Simulation summary

According to r2SCAN+rVV10, Y2Te2S (space group C2/m, #12) has a cell volume per atom of 31.8 Å3/atom.
At the r²SCAN level, magnesium metaborate (space group I-4, #82) shows a cell volume per atom of 8.2 Å3/atom.
At the r²SCAN level, ZrGaSi2 (space group P-1, #2) shows a cell volume per atom of 17.2 Å3/atom.
According to r2SCAN+rVV10, InGaSnGe2Te (space group Pmma) has a cell volume per atom of 29.0 Å3/atom.
At the r²SCAN level, MnCN2 (space group R-3m) shows a cell volume per atom of 11.4 Å3/atom.
At the r²SCAN level, YScF6 (space group Fm-3m, #225) shows a cell volume per atom of 18.4 Å3/atom.
At the r²SCAN level, V7Ni (space group Pm-3) shows a cell volume per atom of 13.0 Å3/atom.
According to r²SCAN, Na3RuO4 (space group P2/c) has a cell volume per atom of 11.6 Å3/atom.
At the r2SCAN+rVV10 level, Zr2PtSb4 (space group Cmcm, #63) shows a cell volume per atom of 22.7 Å3/atom.
In experiments on AlPO4 (P3221), the volume is 12.88 Å³/atom (298 K, diffraction). According to r²SCAN, AlPO4 (space group P21) has a cell volume per atom of 15.3 Å3/atom.
At the r2SCAN+rVV10 level, Bi2TaO5 (space group P-1) shows a cell volume per atom of 15.2 Å3/atom.
Experiment gives V2O3 (R-3c) a volume of 9.91 Å³/atom (diffraction). According to r2SCAN+U, vanadium sesquioxide (space group Pna21, #33) has a cell volume per atom of 10.7 Å3/atom.
At the r²SCAN level, Ta2RhZn (space group C2/m, #12) shows a cell volume per atom of 15.7 Å3/atom.
At the r²SCAN level, Li6Ti4Te9 (space group P-3m1, #164) shows a cell volume per atom of 25.8 Å3/atom.
In experiments on Fe3O4 (Fd-3m), the volume is 10.50 Å³/atom (diffraction). According to r2SCANh, iron(II,III) oxide (space group Pmma, #51) has a cell volume per atom of 10.7 Å3/atom.
According to r²SCAN, MnGaB (space group Imma, #74) has a cell volume per atom of 11.6 Å3/atom.
According to DFT-LDA, Ti2RuCu2 (space group I4/mmm) has a cell volume per atom of 13.0 Å3/atom.
According to r2SCANh, Fe3ScO6 (space group C2/c) has a cell volume per atom of 11.2 Å3/atom.
According to r²SCAN, LaYMo2N6 (space group Pbcn, #60) has a cell volume per atom of 15.5 Å3/atom.
According to r2SCAN+rVV10, Bi2NiS5 (space group P-1, #2) has a cell volume per atom of 23.6 Å3/atom.
At the r2SCAN+rVV10 level, SbSiTe4 (space group P-1) shows a cell volume per atom of 34.1 Å3/atom.
At the r2SCAN+rVV10 level, ScCrTaO7 (space group P-3m1, #164) shows a cell volume per atom of 14.3 Å3/atom.
According to r2SCAN+rVV10, Pt2InGe (space group Pmmn, #59) has a cell volume per atom of 18.3 Å3/atom.
At the r2SCAN+rVV10 level, YBiIrO5 (space group P21/c, #14) shows a cell volume per atom of 12.8 Å3/atom.
At the r2SCAN+U level, MoSbO4 (space group P-421m, #113) shows a cell volume per atom of 12.0 Å3/atom.
According to r2SCAN+U, molybdenum monoxide (space group P-4m2, #115) has a cell volume per atom of 12.7 Å3/atom.
At the r2SCAN+rVV10 level, GaSn2Sb (space group Pmm2, #25) shows a cell volume per atom of 25.4 Å3/atom.
At the rev-vdW-DF2 level, SnSiSe3 (space group Ibam, #72) shows a cell volume per atom of 29.6 Å3/atom.
According to r2SCAN+U, FeSc2AlO6 (space group P31m, #157) has a cell volume per atom of 10.7 Å3/atom.
According to rev-vdW-DF2, Ge2Te3 (space group C2/c) has a cell volume per atom of 31.6 Å3/atom.
At the r2SCAN+U level, BaSrTiF6 (space group P4/nmm, #129) shows a cell volume per atom of 16.5 Å3/atom.
According to r2SCAN+rVV10, Si2S5 (space group I41/acd, #142) has a cell volume per atom of 25.9 Å3/atom.